Computed values

formula, symmetry, system, expt., functional, remark, result
VCa₅O₆, "C2/m, No. 12", -1% strain applied along the [010] axis, -, HSE06, not the ground state, unit cell dimension a 5.783 Å; length of lattice vector b 9.895 Å; length of lattice vector c 5.774 Å; mass density 3.701 g cm⁻³; average nearest-neighbor distance 2.303 Å; shortest center-to-vertex distance in the V coordination polyhedron 2.275 Å
ordered Cd₀.₂Mg₀.₈Se₀.₂Te₀.₈, "I4/mmm, No. 139", at 4 gigapascals, -, r²SCAN, -, unit cell dimension a 4.086 Å; length of lattice vector c 28.77 Å; mass density 5.527 g cm⁻³; average nearest-neighbor distance 2.817 Å; mean Cd-site bond distance (CN = 6) 2.883 Å
GaCd₂AgTe₄, "I-42m, No. 121", -, -, r²SCAN, -, unit cell dimension a 6.464 Å; length of lattice vector c 12.62 Å; mass density 5.751 g cm⁻³; average nearest-neighbor distance 2.711 Å
CsHF, C2/m, -, -, r²SCAN, -, unit cell dimension a 5.888 Å; length of lattice vector b 5.888 Å; length of lattice vector c 8.612 Å; mass density 3.594 g cm⁻³; average nearest-neighbor distance 2.007 Å; β angle of the conventional unit cell 108.8 degrees
PtRuO₄, "Cmmm, No. 65", under biaxial strain of -1.2% in the (001) plane, -, r²SCAN, -, unit cell dimension a 6.306 Å; length of lattice vector b 6.315 Å; length of lattice vector c 3.160 Å; mass density 9.505 g cm⁻³; average nearest-neighbor distance 1.948 Å; shortest center-to-vertex distance in the Ru coordination polyhedron 1.926 Å
Zn₂SiO₄, "I-42m, No. 121", -, "Zn2SiO4 (willemite, R-3): density 3.9 g/cm³", r²SCAN, -, unit cell dimension a 4.736 Å; length of lattice vector c 7.700 Å; mass density 4.286 g cm⁻³; average nearest-neighbor distance 1.730 Å; shortest center-to-vertex distance in the Zn coordination polyhedron 1.974 Å; distance from Zn to its farthest first-shell neighbor 1.974 Å
CsMgTlF4, I4mm, -, -, r²SCAN, -, unit cell dimension a 4.076 Å; length of lattice vector c 14.95 Å; mass density 5.852 g cm⁻³; average nearest-neighbor distance 2.236 Å
CdK₄As₂, "R-3m, No. 166", -, "a = 5.797, c = 27.724 Å (diffraction structure determination)", GGA-PBEsol, -, unit cell dimension a 5.737 Å; length of lattice vector c 27.64 Å; mass density 2.647 g cm⁻³; average nearest-neighbor distance 2.977 Å
PbV2O6, C2/m, -, PbV2O6 (Pnma): density 5.88 g/cm³, GGA-PBEsol, -, unit cell dimension a 10.69 Å; length of lattice vector b 3.660 Å; length of lattice vector c 7.363 Å; mass density 4.769 g cm⁻³; average nearest-neighbor distance 1.797 Å; β angle of the conventional unit cell 101.8 degrees
Cu8Ga, I4/mmm, -, -, r²SCAN, -, unit cell dimension a 7.643 Å; length of lattice vector c 3.623 Å; mass density 9.073 g cm⁻³; average nearest-neighbor distance 2.530 Å
ordered In₀.₅Ga₀.₅N, "P3m1, No. 156", at 6 gigapascals, -, r²SCAN, -, unit cell dimension a 3.322 Å; length of lattice vector c 5.457 Å; mass density 6.765 g cm⁻³; average nearest-neighbor distance 1.975 Å; shortest center-to-vertex distance in the In coordination polyhedron 2.086 Å; distance from In to its farthest first-shell neighbor 2.151 Å
WPt2Ni2, C2/m, -, -, r²SCAN, -, unit cell dimension a 8.320 Å; length of lattice vector b 3.726 Å; length of lattice vector c 5.990 Å; mass density 17.14 g cm⁻³; average nearest-neighbor distance 2.591 Å; β angle of the conventional unit cell 133.8 degrees
CaBa₅, "P4/mmm, No. 123", -, -, r²SCAN, -, unit cell dimension a 5.056 Å; length of lattice vector c 14.45 Å; mass density 3.268 g cm⁻³; average nearest-neighbor distance 4.280 Å; average distance from Ca to its 8 nearest neighbors 4.184 Å
Ga₂AuAgSe₄, "I-4, No. 82", -, -, r²SCAN, -, unit cell dimension a 5.961 Å; length of lattice vector c 11.12 Å; mass density 6.393 g cm⁻³; average nearest-neighbor distance 2.477 Å; average distance from Ga to its 4 nearest neighbors 2.428 Å
PdSrGe₃, "Fmm2, No. 42", -, -, GGA-PBEsol, -, unit cell dimension a 6.295 Å; length of lattice vector b 6.311 Å; length of lattice vector c 10.18 Å; mass density 6.766 g cm⁻³; average nearest-neighbor distance 2.647 Å; average distance from Pd to its 5 nearest neighbors 2.490 Å
B2 RuTi, "Pm-3m, No. 221", -, a = 3.06 Å (CsCl type), GGA-PBEsol, -, unit cell dimension a 3.047 Å; mass density 8.745 g cm⁻³; average nearest-neighbor distance 2.639 Å
Pd₃Sc₂Mg, "P4/mmm, No. 123", at 5 gigapascals, -, r²SCAN, -, unit cell dimension a 3.236 Å; length of lattice vector c 9.469 Å; mass density 7.259 g cm⁻³; average nearest-neighbor distance 2.770 Å; shortest center-to-vertex distance in the Pd coordination polyhedron 2.751 Å; distance from Pd to its farthest first-shell neighbor 3.236 Å
Rh₅Ta₃, "Cmmm, No. 65", under biaxial strain of +1.6% in the (001) plane, -, r²SCAN, -, unit cell dimension a 7.683 Å; length of lattice vector b 8.250 Å; length of lattice vector c 3.877 Å; mass density 14.29 g cm⁻³; average nearest-neighbor distance 2.666 Å; shortest center-to-vertex distance in the Rh coordination polyhedron 2.636 Å
ordered Sr₀.₂₅Ca₀.₇₅Te₀.₅S₀.₅, "Cmmm, No. 65", under biaxial strain of +1.5% in the (001) plane, -, r²SCAN, -, unit cell dimension a 8.796 Å; length of lattice vector b 12.62 Å; length of lattice vector c 4.296 Å; mass density 3.671 g cm⁻³; average nearest-neighbor distance 3.063 Å; shortest center-to-vertex distance in the Sr coordination polyhedron 3.122 Å
Cd3Zn2Se2Te3, R3m, -1.5% biaxial strain in the (0001) plane, -, HSE06, -, unit cell dimension a 4.336 Å; length of lattice vector c 54.57 Å; mass density 5.656 g cm⁻³; average nearest-neighbor distance 2.629 Å; shortest center-to-vertex distance in the Se coordination polyhedron 2.465 Å; distance from Se to its farthest first-shell neighbor 2.664 Å
HfSe₂, "R-3m, No. 166", under biaxial strain of +3% in the (0001) plane, unstrained HfSe2 (P-3m1): density 7.46 g/cm³, HSE06+D3, -, unit cell dimension a 3.849 Å; length of lattice vector c 19.19 Å; mass density 6.806 g cm⁻³; average nearest-neighbor distance 2.685 Å; shortest center-to-vertex distance in the Se coordination polyhedron 2.685 Å; distance from Se to its farthest first-shell neighbor 2.685 Å
TiTaNi, Fmmm, -, -, r²SCAN, -, unit cell dimension a 4.869 Å; length of lattice vector b 8.396 Å; length of lattice vector c 8.817 Å; mass density 10.60 g cm⁻³; average nearest-neighbor distance 2.541 Å
Ga2Al2N3P, Pmm2, -, -, r²SCAN, -, unit cell dimension a 3.319 Å; length of lattice vector b 6.688 Å; length of lattice vector c 4.616 Å; mass density 4.318 g cm⁻³; average nearest-neighbor distance 1.982 Å
Ga₂CuLiSe₂S₂, "C2, No. 5", under biaxial strain of -1.2% in the (010) plane, -, HSE06, -, unit cell dimension a 7.746 Å; length of lattice vector b 10.90 Å; length of lattice vector c 5.463 Å; mass density 4.325 g cm⁻³; average nearest-neighbor distance 2.340 Å; shortest center-to-vertex distance in the Ga coordination polyhedron 2.302 Å